DFT results

| Formula | Symmetry | Case | expt. | Functional | Result |
|---|---|---|---|---|---|
| AuI | Cmcm | - | AuI (P42/ncm): bulk modulus 18.1 GPa (295 K, synchrotron powder XRD in a diamond-anvil cell to 3.3 GPa) | r2SCAN+D4 | bulk modulus B 13 GPa |
| ZrTi3N3 | R3m | - | - | r2SCAN | ρ 5.69 g/cc; decomposition energy ΔE_d (compound minus competing phases) 59 meV per atom; density of states at the Fermi level 0.47 per eV per atom |
| RbLuF4 | Pmma | - | - | HSE06 | calculated band gap 8.0 eV |
| (NO2)BiF6 | Cmmm | - | - | BSE on r2SCAN | O K-edge linear dichroism 11.50 Mb; BSE core-exciton binding energy of the first O K-edge peak 7.2 eV |
| In2SnTa2O6 | R-3 | - | - | r2SCAN+rVV10, for the best-conducting or the mean polarisation | photon energy at which the interband ε_2 reaches 1 for the best-conducting or the mean polarization 0.44 eV |
| Sr2GeI2 | P2_1/m | temperature: 600, bands: hse06, carriers: holes, doping: 19 | - | perturbation theory (r2SCAN) | high-frequency dielectric constant used as input to AMSET 6.4 |
| YTc3Si2 | Amm2 | non-spin-polarized | - | r2SCAN+rVV10 | ρ 7.47 g/cc; cohesive energy 6.14 eV atom⁻¹; density of states at the Fermi level 0.697 per eV per atom |
| half-Heusler TiCoSb | F-43m | (110) surface, no spin | - | r2SCAN | surface energy σ 1.9 J/m2 |